DFT results

| Compound | Space group | Case | Functional | Atomic volume [Å3/atom] | measured |
|---|---|---|---|---|---|
| LiOsSnV | F-43m, no. 216 | - | r2SCANh | 14.6 | - |
| C6H6BIO2 | P-1 | - | HSE06+D3 | 12.1 | volume 12.37 Å³/atom (193 K, diffraction) |
| Au3Ba2Ga4Pd | P-4m2, no. 115 | - | PET-OMat-S (machine-learned potential) | 23.2 | - |
| TiSe2 | P63mc | - | DFT-LDA | 20.2 | TiSe2 (P-3m1): volume 21.60 Å³/atom (diffraction) |
| O5Sc2Sr2 | P4/mmm, no. 123 | - | r²SCAN | 14.4 | - |
| strontium aluminate | P2_1, no. 4 | - | GGA-PBEsol | 13.7 | volume 13.71 Å³/atom (diffraction) |
| Br6Rb2Ta | Fm-3m, no. 225 | - | r²SCAN | 33.1 | - |
| WMo3N4 | C2/m | +2% uniaxial strain along [001] | GGA-PBEsol | 9.9 | - |